{"compound": "PtBe", "space_group": "P63/mmc", "method": "PBE", "ρ [g/cm3]": 13.96, "energy above the lowest-energy combination of other phases [meV per atom]": 187, "cohesive energy (E_coh) [eV atom⁻¹]": 5.18, "electronic DOS g(E_F) [per eV per atom]": 0.15}
{"compound": "YAuSi", "space_group": "P63mc", "method": "PBE", "calculated bandgap energy [eV]": 0.00}
{"compound": "Ba2ZnTeO6", "space_group": "Fm-3m", "method": "HSE06", "calculated bandgap energy [eV]": 2.62, "experiment": "Ba2ZnTeO6 (12-layer polytype, R-3m): band gap = 3.52 eV (powder, UV-visible absorption)"}
{"compound": "delafossite AgInO2", "space_group": "R-3m", "method": "r²SCAN+rVV10", "volume [Å³ per atom]": 14.6, "experiment": "volume = 14.63 Å³/atom (diffraction)"}
{"compound": "melilite-type strontium zinc silicate", "system": "(0 0 1) facet", "method": "r2SCAN", "VBM depth below vacuum [eV]": 3.05}
{"compound": "PtTl2", "space_group": "Fm-3m", "method": "r²SCAN+rVV10", "calculated bandgap energy [eV]": 0.00, "experiment": "PtTl2 (C16, I4/mcm): band gap = 0 eV (a metal, no gap)"}
{"compound": "Ba5Ta2Sb2O15", "space_group": "P-3m1", "method": "r2SCAN", "formation energy per atom [eV atom⁻¹]": -2.82}
{"compound": "Si: silicon with 1 As and 2 C added, and 2 Si removed, structure 9bf6d0", "method": "PBEsol", "energy change from the start [eV]": -0.36}
{"compound": "LaYReRu3", "space_group": "P-3m1", "system": "(0001) facet", "method": "PBE", "electron work function [eV]": 2.44}
{"compound": "Er2ScNi2", "space_group": "C2/m", "system": "no spin", "method": "r2SCAN", "volume [Å³ per atom]": 20.4}
{"compound": "HO-Si(O)(O)-O-Si-CH3 dimer structure (ε = +1%)", "method": "r²SCAN ΔSCF with a full core hole", "ΔE_B(O 1s) [eV]": 1.02, "Si 2p binding energy shift of the right atom [eV]": 1.16}
{"compound": "InCl3", "space_group": "C2/m", "method": "HSE06", "calculated bandgap energy [eV]": 4.92}